Q: What does r2SCAN+U give for titanium oxyfluoride (TiOF2) [Amm2] (element: K)?
A: The magnitude of the volume change per added K atom is 5.3 Å³, the average potassium insertion voltage is 2.78 V and the interstitial potassium storage capacity is 78 mAh/g.

Q: What does a learned potential, on a structure that the potential relaxed and DFT didn't give for NiMnGe2O6 [Cmcm]?
A: The MLIP-relaxed volume (no DFT relaxation) is 11.01 Å³/atom, the MLIP formation energy (MLIP-relaxed structure, no DFT relaxation) is -1.829 eV/atom and the ML-potential decomposition energy (negative if stable, structure relaxed by the potential and not by DFT) is 94 meV per atom.

Q: What does DFT (r2SCAN) give for BaFe2Se4 [I422]?
A: The calculated min. direct gap is 1.38 eV.

Task: estimate the r2SCAN+U result for Li4V2O7 [P1].
Answer: average volume per atom 12 Å³/atom

Task: estimate the DFT (r2SCAN) result for Cr3GeC [Pm-3m].
Answer: average volume per atom 13 Å³/atom

Task: estimate the DFT (r2SCAN) result for palladium tetrafluoride (PdF4) [Cmce].
Answer: magnetization M 0.0 μ_B/atom

Measurements on NaBF4 (Cmcm) find a formation enthalpy of -3.064 eV/atom (single crystal, 298 K).
Task: estimate the DFT-PBE result for sodium tetrafluoroborate (NaBF4) [F-43m].
Answer: formation energy -2.8 eV/atom

Q: What does DFT (r2SCAN) give for LiCN [Pmmn]?
A: The magnetization M is 0.0 μ_B/atom.

Task: estimate the DFT (r2SCAN) result for Tl2AgScI6 [Fm-3m].
Answer: crystallographic density Dx 5.53 g/cm^3, signed distance to the hull of all other phases (positive above) 91 meV per atom and cohesive energy (E_coh) 2.72 eV/atom

Task: estimate the r2SCAN+rVV10 result for RhSCl [P-3m1].
Answer: calculated Eg (freestanding monolayer) 1.92 eV

Q: What does r2SCAN+U give for Cs3RbNi2O6 [Pm]?
A: The maximum magnetic moment on an individual atom is 1.86 Bohr magnetons, the net magnetization is 0.00 T and the energy of the lowest non-ferromagnetic order relative to the ferromagnetic state is -293 meV per magnetic atom.

Q: What does DFT (r2SCAN) give for B3 beryllium telluride?
A: The average volume per atom is 23 Å³/atom.

Task: estimate the DFT-PBE result for ScMn6Ga2Ge4 [P6/mmm].
Answer: maximum magnetic moment on an individual atom 1.92 Bohr magnetons, abs((N_↑ − N_↓)/(N_↑ + N_↓)) at EF 31 % and energy of the lowest non-ferromagnetic order relative to the ferromagnetic state 23 meV per magnetic atom

Q: What does r2SCAN+U give for Mg4Mn2HfO8 [I4/mmm]?
A: The formation energy is -2.8 eV/atom.

Task: estimate the DD-r2SCANH result for Mg(SO3F)2·2H2O [P21/c].
Answer: calculated energy band gap 11.3 eV

Task: estimate the r2SCAN+rVV10 result for NaNi2AlO6 [P312].
Answer: magnetization M 0.0 μ_B/atom

Q: What does DFT (r2SCAN) give for quadruple perovskite CaCu3Fe4O12 [Im-3]?
A: The maximum magnetic moment on an individual atom is 3.14 Bohr magnetons, the net magnetization is 0.80 T, the abs((N_↑ − N_↓)/(N_↑ + N_↓)) at EF is 69 % and the energy of the lowest non-ferromagnetic order relative to the ferromagnetic state is 51 meV per magnetic atom.

Measurements on Y2Al3Si2 (C2/m) find a volume of 19.11 Å³/atom (293 K, diffraction).
Q: What does DFT-PBE give for Y2Al3Si2 [C2/m]?
A: The average volume per atom is 19 Å³/atom.

Q: What does DFT-PBE give for Cr3VO6 [R3]?
A: The maximum magnetic moment on an individual atom is 2.24 Bohr magnetons, the net magnetization is 0.12 T, the abs((N_↑ − N_↓)/(N_↑ + N_↓)) at EF is 100 % and the energy of the lowest non-ferromagnetic order relative to the ferromagnetic state is -110 meV per magnetic atom.

Q: What does DFT-PBE give for Li8Al4As [R3m]?
A: The formation energy is -0.3 eV/atom.

Q: What does r2SCAN+U give for LiMnF4 [R3]?
A: The formation energy is -2.9 eV/atom.

Task: estimate the r2SCAN+rVV10 result for TlPbBrCl2 [Cmcm].
Answer: magnetization M 0.0 μ_B/atom

Q: What does DFT (r2SCAN) give for elpasolite-type (NH4)2NaFeF6?
A: The crystallographic density Dx is 2.46 g/cm^3, the signed distance to the hull of all other phases (positive above) is -4 meV per atom and the cohesive energy (E_coh) is 3.74 eV/atom.

Task: estimate the r2SCAN+U result for LiCdFeF6 [P-31c].
Answer: maximum magnetic moment on an individual atom 4.09 Bohr magnetons, net magnetization 0.00 T and energy of the lowest non-ferromagnetic order relative to the ferromagnetic state -1.3 meV per magnetic atom